GeNO2Sc in I2_12_12_1
functional: MACE-MPA-0 (machine-learned potential)
volume: 11 Å³/atom

Sr3Cu2Fe2O5S2 in I4/mmm, +2% biaxial strain in the (001) plane
functional: DFT-PBEsol
volume: 14 Å³/atom

rubidium manganese telluride RbMnTe2 in I-4m2
functional: SCAN+rVV10
volume: 34 Å³/atom

Hf-Pt-Au compound Hf4Pt3Au in Pm
functional: DFT-PBEsol
volume: 19 Å³/atom

Mn-Pt-Pd compound MnPtPd2 in P4/mmm
functional: DFT-PBEsol
volume: 14 Å³/atom

zirconium germanide Zr5Ge in P-62m
functional: DFT-PBEsol
volume: 21 Å³/atom

PoY in Fm-3m
functional: PET-MAD-S 1.6 (machine-learned potential)
volume: 32 Å³/atom
experiment: volume = 30.53 Å³/atom (diffraction)

GeSi in P6_3mc
functional: GFN1-xTB (tight binding)
volume: 23 Å³/atom

Ag2VPO6 in C2/m
functional: DFT-r2SCAN
volume: 12 Å³/atom
experiment: volume = 12.33 Å³/atom (diffraction)

zinc manganese titanium oxide ZnMn2TiO6 in R3, -1.5% biaxial strain in the (0001) plane
functional: PET-OMat-S (machine-learned potential)
volume: 11 Å³/atom

tantalum titanium carbide TaTi2C in Cmmm
functional: vdW-DF3-opt1
volume: 14 Å³/atom

BiO6PSr in P312
functional: DFT-HSE06
volume: 13 Å³/atom

kagome FeGe, +2.4% uniaxial strain along [11-20]
functional: MACE-MPA-0 (machine-learned potential)
volume: 14 Å³/atom
experiment: unstrained FeGe (P213): volume = 12.89 Å³/atom (diffraction)

strontium selenide SrSe2 in Pnnm
functional: DFT-HSE06
volume: 34 Å³/atom

Cr-Pt compound CrPt5 in Cmmm
functional: PET-OMat-S (machine-learned potential)
volume: 15 Å³/atom

Ti-Mn-Co-Pt compound TiMnCoPt in Pmmm
functional: DFT-PBEsol
volume: 13 Å³/atom

copper zinc arsenide CuZnAs in P6_3mc, -3% biaxial strain in the (11-20) plane
functional: SevenNet-0 (machine-learned potential)
volume: 18 Å³/atom

magnesium mercury sulfide MgHg3S4 in R3m, +1.6% biaxial strain in the (0001) plane
functional: DFT-HSE06
volume: 26 Å³/atom

rock-salt NbC in Fm-3m, +0.8% biaxial strain in the (110) plane
functional: DFT-PBEsol
volume: 11 Å³/atom
experiment: unstrained NbC (Fm-3m): volume = 11.16 Å³/atom (diffraction)

Cr-Ni-Ag-Au compound Cr2Ni2AgAu3 in Fmmm
functional: DFT-r2SCAN
volume: 15 Å³/atom

D022 NbAl3 in I4/mmm, -1% biaxial strain in the (110) plane
functional: PET-OMAD-S (machine-learned potential)
volume: 15 Å³/atom

PtV in P4/mmm
functional: AM05
volume: 14 Å³/atom
experiment: volume = 14.08 Å³/atom (diffraction)

Cd5S6SeZn2 in R3m
functional: Stillinger-Weber (force field)
volume: 24 Å³/atom

rock-salt ZnTe in Fm-3m
functional: AM05
volume: 23 Å³/atom
experiment: ZnTe (F-43m): volume = 28.22 Å³/atom (diffraction)

Nb-Cu-Co-Al compound NbCu2CoAl2 in Pmma, +2% uniaxial strain along [010]
functional: PET-MAD-S 1.6 (machine-learned potential)
volume: 13 Å³/atom

MgAu2Ga in Fm-3m
functional: TM
volume: 17 Å³/atom
experiment: MgAu2Ga (P63/mmc): volume = 17.91 Å³/atom (297 K, diffraction)

Se4SiZn2 in I-42d
functional: DFT-PBEsol
volume: 23 Å³/atom

AsB2P in I-42d, -0.8% uniaxial strain along [001]
functional: DFT-HSE06
volume: 12 Å³/atom

Co2Pt2NiAl5 in Amm2
functional: DFT-PBEsol
volume: 13 Å³/atom

cotunnite HfO2 in Pnma, +1% uniaxial strain along [010]
functional: DFT-r2SCAN
volume: 10 Å³/atom
experiment: unstrained HfO2 (P21/c): volume = 11.53 Å³/atom (diffraction)

CdISb in P2_1/m
functional: DFT (LDA)
volume: 37 Å³/atom

Rh-Cu compound RhCu7 in Fm-3m
functional: PET-OMat-S (machine-learned potential)
volume: 12 Å³/atom